DFT results

| compound | space group | system | functional | remark | result | measured |
|---|---|---|---|---|---|---|
| AlAu2Ti | Fm-3m, No. 225 | platinum replacing gold, 1 out of 16 | WC | doubtful: it includes the strain energy of another functional's geometry | substitution energy -0.9 eV | - |
| Ga5As4Sb | I-4 | (100) surface, 4.5 Å film | r²SCAN | - | mean distance to the nearest neighbour 2.554 Å; distance between the film's outermost nuclei 3.859 Å; shortest distance between two atoms 2.442 Å | - |
| ordered Sn0.0625Si0.9375 | Pmm2, No. 25 | - | r²SCAN | - | lattice constant a 3.897 Å; lattice constant b 7.803 Å; lattice constant c 11.02 Å | - |
| 6H-ZnS | P63mc, No. 186 | platinum replacing zinc (site 1 of 3), x_Pt = 16.7% | GGA-PBEsol | - | computed gap between filled and empty levels 0.000 eV | - |
| Sc7Cl12 | R-3, No. 148 | zirconium replacing scandium (6-fold site), 1 out of 14 | r²SCAN | - | substitution energy 1.4 eV | - |
| PdK2Te2 | Immm, No. 71 | - | SCAN | doubtful: it includes the strain energy of another functional's geometry | formation energy -0.9 eV per atom | - |
| BiPdTi6 | Pm-3, No. 200 | neutral palladium vacancy, 32-atom supercell, referenced to the pure elements | HSE | doubtful: it includes the strain energy of another functional's geometry | formation energy 5.1 eV | - |
| ordered Zn0.5Hg0.5Se0.125S0.125Te0.75 | Cm, No. 8 | - | GGA-PBEsol | - | energy of mixing from Zn2Hg2STe3 and Zn2Hg2SeTe3 in the R3m structure -0.242 meV/atom | - |
| PtPd5Yb2 | I4/mmm, No. 139 | - | PET-OMat-S (machine-learned potential) | - | bulk modulus 139 GPa | - |
| ordered In0.375Ga0.125Al0.5Sb | Pm, No. 6 | neutral oxygen at an interstitial site, supercell size: 32 atoms | r²SCAN | - | largest shift of a host atom 0.503 Å | - |
| NaNiO2 | P21/c | (010) surface, 9.0 Å film | GGA-PBEsol | - | ionization potential 3.7 eV | - |
| Ru3MoV2 | P4/mmm, No. 123 | - | GGA-PBEsol | - | bulk modulus 281 GPa | - |
| Cd2CuP2O8 | P-1 | (001) surface, 19.5 Å film | r²SCAN | - | net magnetic moment 0.1 μB per atom | - |
| AuO | P21/c | (110) surface, 10.9 Å film | HISS | - | electron affinity 6.5 eV | - |
| AlIn5PSb5 | P1, No. 1 | - | PBEsol+D3(BJ) | - | computed gap between filled and empty levels 0.019 eV | - |
| BiTeS(110) surface | C2/m, No. 12 | 4.1 Å thick layer | r²SCAN | doubtful: so small a gap may close between the k-points | computed band gap 0.0 eV | - |
| TaOCl2Br | C2/m, No. 12 | tellurium replacing chlorine (2-fold site), 1 out of 12 | r2SCAN+rVV10 | - | net spin moment of the cell 1 μB; largest spin moment on one atom 0.604 μB | - |
| Ni2VGe | P21/m, No. 11 | - | r2SCAN-L | - | density of states within about 0.2 eV of the Fermi level 0.745 states/eV per atom | - |
| Ba2Sr3InGa5 | P-6m2 | neutral Ba vacancy, 33-atom cell | HSE | - | density of states within about 0.4 eV of the Fermi level 0.556 states/eV per atom | - |
| CoRu4 | - | (0001) slab, approximately 11 Å thick, {111} in cubic notation, with copper replacing the outermost ruthenium | r²SCAN | doubtful | work function 4.8 eV | - |
| ordered RbBe4As2.5P0.5 | P2/m, No. 10 | - | GGA-PBEsol | - | energy of mixing from RbBe4P3 and RbBe4As3 in the R-3m structure 3.132 meV/atom | - |
| ZnCuPtTa(110) surface | F-43m, No. 216 | 17.4 Å thick layer | LDA | doubtful: it includes the strain energy of another functional's geometry | surface energy 2.3 J/m² | - |
| Zn4RhIrSi2 | P-6m2, No. 187 | - | PET-MAD-S 1.6 (machine-learned potential) | - | elastic constant C44 49.13 GPa; Poisson's ratio (Hill average) 0.344; longitudinal speed of sound in a polycrystal 4.887 km/s; transverse speed of sound in a polycrystal 2.384 km/s; elastic Debye temperature 326.6 K | - |
| NiHf6Se2 | P31m, No. 157 | neutral nickel interstitial, 27-atom supercell, referenced to the pure elements | HSE | doubtful: it includes the strain energy of another functional's geometry | formation energy 1.1 eV | - |
| γ-GaSe | R3m, No. 160 | boron replacing gallium (site 2 of 2), 1 out of 14 | rVV10 | - | computed widest gap near the Fermi level 0.416 eV; computed gap between filled and empty levels 0.416 eV | undoped GaSe (R3m): band gap = 2.0 eV |
| TiZrMgO5 | Cm, No. 8 | neutral titanium vacancy (site 2 of 2), supercell size: 48 atoms | HSE | - | computed widest gap near the Fermi level 2.443 eV; computed gap between filled and empty levels 2.443 eV; net spin moment of the cell 2 μB; largest spin moment on one atom 0.626 μB | - |
| Cu6SnWSe8 | I-4m2 | Hg substituting for Cu, 1 in 12 | HSE | - | computed widest gap near the Fermi level 0.833 eV; computed gap between filled and empty levels 0.000 eV | - |
| In3Al3PAs5 | Pm | Si substituting for As (site 3 of 5), 1 in 10 | HSE | doubtful | computed widest gap near the Fermi level 1.031 eV; net spin moment of the cell 0.000 μB; largest spin moment on one atom 0.000 μB | - |
| Al3RhRu3Ti(110) surface | P4mm, No. 99 | 10.6 Å thick layer | HSE | - | computed band gap 0.0 eV | - |
| ZnIr3Y2 | R-3m, No. 166 | rhodium replacing iridium, 1 out of 12 | r²SCAN | - | density of states within about 0.4 eV of the Fermi level 0.656 states/eV per atom | - |
| NaRb2P | P63/mmc, No. 194 | neutral phosphorus vacancy, 32-atom supercell, referenced to the pure elements | GGA-PBEsol | - | formation energy 2.3 eV | - |
| Ga5In2Sb7 | R3m, No. 160 | neutral gallium vacancy (site 4 of 5), 42-atom supercell, referenced to the pure elements | LDA | doubtful: it includes the strain energy of another functional's geometry | formation energy 2.4 eV | - |